* W<sub>2</sub>Ta<sub>2</sub>O<sub>11</sub> in C2: r²SCAN+U formation energy per atom -2.66 eV/atom
* K<sub>4</sub>Hf<sub>2</sub>O<sub>2</sub>F<sub>10</sub> in C2/m: r²SCAN+rVV10 cell volume per atom 17.6 Å³ per atom
* Au<sub>2</sub>Pd<sub>4</sub>Ag<sub>4</sub>Po<sub>4</sub>Te<sub>7</sub> in R-3m: r²SCAN+rVV10 crystallographic density D<sub>x</sub> 9.69 g/cm³, decomposition energy (negative if stable) 79 meV/atom, crystal binding energy relative to isolated atoms 3.25 eV/atom, total density of states (TDOS) at E<sub>F</sub> 0.56 per eV per atom
* NiNbSbO6 in P-421m: r²SCAN+U cell volume per atom 11.3 Å³ per atom
* Na5SrNbP4 in Cmc21, temperature: 900, bands: hse06, carriers: holes, doping: 19: strained cells' stresses (r²SCAN) longitudinal modulus M passed to AMSET 55 GPa
* germanium(II) selenide (GeSe) in P2<sub>1</sub>3: r²SCAN+rVV10 calculated E<sub>g</sub> (direct) 0.84 eV [measured: GeSe (Pnma): smallest direct gap = 1.15 eV (single crystal, room-temperature absorption)]
* copper monoxide (CuO) in I4<sub>1</sub>/acd: r²SCAN+U formation energy per atom -0.76 eV/atom [measured: CuO (C2/c): formation enthalpy = -37.1 kcal/mol (298 K)]
* BeTe in F-43m, temperature: 300: Boltzmann equation in r²SCAN avg. lattice thermal conductivity (LTC) at 300 K with the r2SCAN meta-GGA 77.5 W/m-K, smallest eigenvalue of the κ<sub>L</sub> tensor at 300 K (r2SCAN-BTE) 77.52 W/m-K, κ<sub>ph</sub> anisotropy ratio (max/min, 300 K, r2SCAN-BTE) 1.00, mean relative phonon linewidth at 300 K (BTE, r2SCAN) 0.23 %, ratio of coherence conductivity κ<sub>c</sub> to total lattice thermal conductivity κ<sub>L</sub> at 300 K (BTE with the r2SCAN functional) 0.23 %
* ZnHf<sub>2</sub>N (20-21) surface in P6<sub>3</sub>/mmc: DFT-r2SCAN γ<sub>surf</sub> 1.84 J m⁻²
* Mn<sub>2</sub>Ge in P4/nmm: DFT-r2SCAN net spin moment 0.00 Bohr magnetons per atom
* Ga<sub>3</sub>OCl<sub>5</sub> in P-1: DFT-r2SCAN calculated E<sub>g</sub> (direct) 4.29 eV
* MgFeGe(PO4)3 in R3c: r²SCAN+U bulk modulus K 147 GPa
* Zn(OH)<sub>2</sub>·H<sub>2</sub>O in P31c: DFT-r2SCAN ε<sub>s</sub> 5.1
* LiMgTi2TaC2O3 in R3m: DFT-PBEsol electrical resistivity of a square nanowire 8 nm wide at 300 K 32.2 μΩ cm
* Si2As in R-3m: r²SCAN+rVV10 crystallographic density D<sub>x</sub> 3.30 g/cm³, decomposition energy (negative if stable) 27 meV/atom, crystal binding energy relative to isolated atoms 4.28 eV/atom
* β-bismuth sesquioxide: DFT-PBEsol calculated energy gap 1.43 eV [measured: band gap = 2.58 eV (β, indirect)]